- C8H5FN4 [P-1], under an applied pressure of 3 GPa: r2SCAN+rVV10 theoretical electronic band gap 2.50 eV
- PbSnO3 [I4/mcm], biaxially strained by +1.5% in the (001) plane: rMS-RPBEl mean atomic volume 14.1 Å³ per atom; vs experiment: unstrained PbSnO3 (Fd-3m): volume = 15.39 Å³/atom (diffraction)
- BaSrNi2Zn2Ge4 [C222]: r2SCAN theoretical electronic band gap 0.00 eV
- LaCoZn3 [Pm-3m]: PBEsol mean atomic volume 18.8 Å³ per atom